First-principles data

Al4As3Sb in Pmm2, -1.6% biaxial strain parallel to (100)
functional: PBEsol
energy relative to the unstrained structure: 5.387 meV per atom
average in-plane normal stress (+ tensile, − compressive): -2.218 GPa

Sn3ZrSe8 in P-3m1
functional: HSEsol
calculated bandgap energy: 0.8 eV

CsNaTe in P4/nmm
functional: LDA
heat of formation: -0.8 eV/atom

CHfNNb in P4/mmm, +1.5% biaxial strain parallel to (001)
functional: PBE
calculated bandgap energy: 0.0 eV

Be4TiV in F-43m, +2.4% biaxial strain parallel to (110)
functional: PBEsol
mass density: 3.496 g cm⁻³
mean NN distance: 2.342 Å
shortest V–X distance (X in the first shell): 2.595 Å
maximum first-shell bond length around vanadium: 2.792 Å
relative change in the (110) interplanar spacing: -1.106 %

WReTe4 in Pm
functional: r2SCAN+rVV10
calculated bandgap energy: 0.0 eV

Fe3CoMn3 in Cm, +1% biaxial strain in the (100) plane
functional: PBE
remark: doubtful
average DOS within approximately ±0.2 eV of the Fermi level: 1.549 states/eV per atom

HfO6Pb2Ti in Amm2
functional: LAK
remark: doubtful
average electron effective mass: 1.28 mₑ

HfO8TiV2 in Cm
functional: PBE
remark: doubtful: it includes the strain energy of another functional's geometry
heat of formation: -2.8 eV/atom

AgSe2Tl in P3m1
functional: PBE
elastic tensor component C13: 24.51 GPa
elastic tensor component C33: 58.86 GPa
elastic tensor component C44: 7.59 GPa
ν_VRH: 0.387
aggregate compressional wave velocity VP: 2.825 km/s
isotropic aggregate VS: 1.215 km/s

open-framework Si (Si24) in Cmcm
functional: EDIP (force field)
G_VRH: 25.68 GPa
aggregate Young's modulus Y (VRH): 70.46 GPa
energy relative to the Ia-3 phase: -48.37 meV per atom
ν_VRH: 0.372
empirically predicted hardness HV: 3.878 GPa
aggregate compressional wave velocity VP: 7.764 km/s
measured: Si (Fd-3m): shear modulus = 65 GPa (single crystal, approximate), Young's modulus = 163 GPa (single crystal, listed for {111} crack plane), Vickers hardness = 1100 kgf/mm², longitudinal speed of sound = 8430 m/s; Si (phase not stated): Poisson's ratio = 0.22 (single crystal, listed for {111} silicon)

C2GeSi in P-6m2, 2 GPa
functional: PBE+D3(BJ)
cell volume per atom: 14 A^3/atom

C15 Al2Sc
functional: PBEsol
remark: without LO-TO splitting
top zone-centre optical mode: 474 1/cm

LaFeO3 in R-3c, at 12 GPa
functional: PBEsol
a-axis lattice constant: 5.328 Å
unit-cell parameter c: 12.86 Å
mass density: 7.650 g cm⁻³
mean NN distance: 1.999 Å
shortest O–X distance (X in the first shell): 1.887 Å
maximum first-shell bond length around oxygen: 1.887 Å
measured: LaFeO3 (perovskite, Pnma) at ambient pressure: density = 6.631 g/cm³ (from unit-cell volume)

germanium monosulfide in Ibam
functional: WC
remark: doubtful: it includes the strain energy of another functional's geometry
ΔE relative to the B1 phase: 86.51 meV per atom

low cristobalite (silica)
functional: PET-OMat-S+D3(BJ) (machine-learned potential)
cell volume per atom: 14 A^3/atom
measured: volume = 14.36 Å³/atom (301 K, diffraction)

MoS4Zr in P-6m2, -2.4% equibiaxial strain in (0001), other strain components zero
functional: LDA
remark: doubtful
average DOS within approximately ±0.2 eV of the Fermi level: 0.179 states/eV per atom

Sn3Ge5 in P3m1, +2% uniaxial strain along [1-100], other dimensions held
functional: PET-OMat-S+D3(BJ) (machine-learned potential)
energy relative to the unstrained structure: 2.949 meV per atom
axial stress under uniaxial loading (tensile positive): 1.716 GPa

HfSi4TaTi2 in Pmmm, 12 GPa
functional: optB88-vdW
average DOS within approximately ±0.2 eV of the Fermi level: 0.498 states/eV per atom

manganese sulfide in Cmc21, -0.75% strain applied along the [100] axis
functional: PBEsol
remark: doubtful
average electron effective mass: 1.20 mₑ

BaAg2ZrTe4 in Cmm2, at 2 GPa
functional: GLLB-SC
calculated lowest direct band-gap energy E_dir: 2.152 eV

tungsten disulfide in P63/mmc, ε = +4.5% along [1-100], all other strain components zero
functional: HSE06
calculated bandgap energy: 1.2 eV
measured: WS2 (layered van der Waals crystal, P63/mmc): band gap = 1.4 eV (300 K, ionic liquid-gated ambipolar transistor transfer curves)

CrO8RbSi3 in P-1
functional: PBE+U
a-axis lattice constant: 7.266 Å
b-axis lattice constant: 7.809 Å
unit-cell parameter c: 8.412 Å

orthorhombic barium indate, +2% strain applied along the [100] axis
functional: LAK
remark: doubtful
directionally averaged hole effective mass (harmonic mean): 0.724 mₑ